PbCsO₆I (P312), at 5 GPa; DFT-r2SCAN; lowest optical phonon at the zone centre (negative if imaginary) 75.25 cm⁻¹; mean electronic relative permittivity 3.325; long-wavelength refractive index (mean over directions) 1.823
Ir₆MoV (Fm3̄m); PET-OMAD-S (machine-learned potential); formation energy -0.4 eV/atom
Sc2InGaN4 (R3m); DFT-PBEsol; lattice constant a 3.162 Å; lattice constant c 30.62 Å; density 6.209 g/cm³; mean distance to the nearest neighbour 2.208 Å; shortest distance from N to its first shell of neighbours 2.167 Å; longest distance from N to its first shell of neighbours 2.303 Å
ScNb2B6 (P6/mmm); DFT-HSE06; elastic constant C33 466.6 GPa; elastic constant C44 265.6 GPa; Poisson's ratio (Hill average) 0.155; longitudinal speed of sound in a polycrystal 10.12 km/s; transverse speed of sound in a polycrystal 6.469 km/s; elastic Debye temperature 1009 K
WNi3 (Pm-3n); DFT-r2SCAN; Poisson's ratio (Hill average) 0.395; longitudinal speed of sound in a polycrystal 5.234 km/s; transverse speed of sound in a polycrystal 2.185 km/s; elastic Debye temperature 323.3 K
PbMnSeTe (Pmn2₁); rVV10 (remark: not the ground state); density of states within about 0.2 eV of the Fermi level 0.120 states/eV per atom; spin polarisation near the Fermi level 31.11 %; largest spin moment on one atom 4.313 μB
HfZrSe2Te2 (P-3m1), +0.5% biaxial strain in the (0001) plane; rVV10; lowest optical phonon at the zone centre (negative if imaginary) 21.99 cm⁻¹
Ga₃AuNi₄ (P4/mmm); r²SCAN+rVV10; formation energy -0.3 eV/atom
AuGeBi (P3m1); PET-OMat-S (machine-learned potential) (remark: doubtful: it relaxed to a cell whose proportions differ from the given one's by over 8%); volume 24 Å³/atom
SrLiAs (P4/nmm); DFT (LDA); volume 22 Å³/atom [observed: SrLiAs (Pnma): volume = 23.13 Å³/atom (295 K, diffraction)]
Al₂B (R3̄m); DFT-r2SCAN; volume 13 Å³/atom
pyrite-type SiO₂ (Pa3̄), at 1.5 GPa; vdW-DF3-opt1; volume 7 Å³/atom [observed: SiO2 (P3121) at ambient pressure: volume = 12.58 Å³/atom (diffraction)]
AuKCs₂F₆ (Fm3̄m); DFT-r2SCAN (remark: doubtful: a missing or small moment may come from starting with too little spin, or none); lowest optical phonon at the zone centre (negative if imaginary) -280.2 cm⁻¹
27R-SiC (R3m), +3% uniaxial strain along [1-100]; DFT-r2SCAN; volume 11 Å³/atom [observed: unstrained SiC (27-layer polytype, R3m): volume = 10.34 Å³/atom (diffraction)]
BaSi₂ (P6/mmm); DFT (LDA) (remark: without LO-TO splitting); highest zone-center phonon 444 cm-1 [observed: BaSi2 (orthorhombic, Pnma): highest zone-centre phonon = 486 cm⁻¹ (film, Raman microscopy)]
NbMoVS₆ (Cm), +2% biaxial strain in the (001) plane; r²SCAN+D3(BJ); theoretical band gap 0.0 eV
RhIr₂V (P4/mmm), +1% biaxial strain in the (110) plane; r²SCAN+SOC; volume 14 Å³/atom
Mg₃Cd₃S₂Se₄ (P3m1); DFT-PBEsol (remark: doubtful); mean electronic relative permittivity 5.660; mean lattice thermal conductivity at 300 K 6.047 W/(m K); lattice thermal conductivity across the c axis at 300 K 7.197 W/(m K); lattice thermal conductivity along the c axis at 300 K 3.747 W/(m K); mean lattice thermal conductivity at 300 K with a single isotope of each element 6.234 W/(m K); long-wavelength refractive index (mean over directions) 2.379
WN (Pm-3m); AM05; theoretical band gap 0.0 eV
Mg3HgS4 (P-43m), +3% biaxial strain in the (110) plane, other dimensions held; DFT-HSE06; theoretical smallest direct gap 2.691 eV
KRbRuS2Cl4 (I-4m2); DFT-PBEsol (remark: doubtful: two programs disagree under PBEsol); lowest optical phonon at the zone centre (negative if imaginary) -117.7 cm⁻¹
CdO (Fm3̄m), +1.6% biaxial strain in the (001) plane; LAK; volume 14 Å³/atom [observed: unstrained CdO (Fm-3m): volume = 12.95 Å³/atom (diffraction)]
InNaSe₂ (P3̄m1); DSH; theoretical smallest direct gap 2.425 eV
RaLi₂SiS₄ (I4̄2m); DFT-PBEsol; theoretical smallest direct gap 2.635 eV
Ag₄Zr (I4/m); DFT-PBEsol; density of states within about 0.4 eV of the Fermi level 0.469 states/eV per atom
Ga₂Pd₂Ge (P3̄m1); DFT-r2SCAN; resistivity times mean free path, ρλ (along c) 27.26 10⁻¹⁶ Ω m²
Ag₂Mn (P4/nmm); DFT-HSE06 (remark: not the ground state); theoretical band gap 0.0 eV
ordered Zr₀.₅Ti₀.₂₅Hf₀.₂₅N (P3m1); DFT-PBEsol; bulk modulus 270 GPa
GaB₂P₂Sb (P3m1); DFT-PBEsol (remark: without LO-TO splitting); highest zone-center phonon 725 cm-1
GaNaFr₂F₆ (Fm3̄m); r²SCAN+D3(BJ)-ATM; volume 17 Å³/atom
Cu2AlBiO6 (R3); DFT-PBEsol; volume 11 Å³/atom
LiGeP (R3m); DFT-PBEsol (remark: doubtful); hole mass (harmonic mean over directions) 0.269 m_e